Computed values

Calculations on Mn2CoAl [F-43m] (-0.5% uniaxial strain along [001]) with HLE17 yield a net magnetization of 2.07 Bohr magnetons per atom. In the lab, unstrained Mn2CoAl (F-43m) shows a saturation moment per atom of 0.4875 μB (polycrystal, 5 K, SQUID).
With DFT-PBEsol, we obtain for MoMn2O6 [P-31m] a net magnetization of 0.46 Bohr magnetons per atom.
With hybrid DFT (HSE06), we obtain for CrNb2CN2 [Immm] (-3% biaxial strain in the (010) plane) a net magnetization of 0.00 Bohr magnetons per atom.
With BLYP, we obtain for Ir3WO8 [Immm] a net magnetization of 0.00 Bohr magnetons per atom.
Calculations on CaIrRhO6 [P312] (on the lattice of BaIrRhO6) with DFT-PBEsol yield a net magnetization of 0.22 Bohr magnetons per atom.
Calculations on Sr3Fe2PbO9 [P-3m1] with DFT-PBEsol (remark: doubtful: it relaxed to a cell whose proportions differ from the given one's by over 8%) yield a net magnetization of 0.40 Bohr magnetons per atom.
With DFT-PBEsol, we obtain for WV2S2Se4 [Cm] a net magnetization of 0.13 Bohr magnetons per atom.
With rSCAN, we obtain for B2 NiMn (-0.8% uniaxial strain along [110]) a net magnetization of 2.39 Bohr magnetons per atom.
With PBEsol0, we obtain for MoSbF6 [R-3] (remark: doubtful: it relaxed to a cell whose proportions differ from the given one's by over 8%) a net magnetization of 0.38 Bohr magnetons per atom.
Calculations on VRuPtAu [Pmmm] (+3% biaxial strain in the (100) plane) with DFT (r2SCAN) (remark: doubtful) yield a net magnetization of 0.05 Bohr magnetons per atom.
Calculations on LaFe2Si [C2/m] with DFT (LDA) yield a net magnetization of 0.75 Bohr magnetons per atom.
Calculations on MoVTe4 [P-6m2] (-4.5% uniaxial strain along [1-100], other dimensions held) with DFT (r2SCAN) yield a net magnetization of 0.17 Bohr magnetons per atom.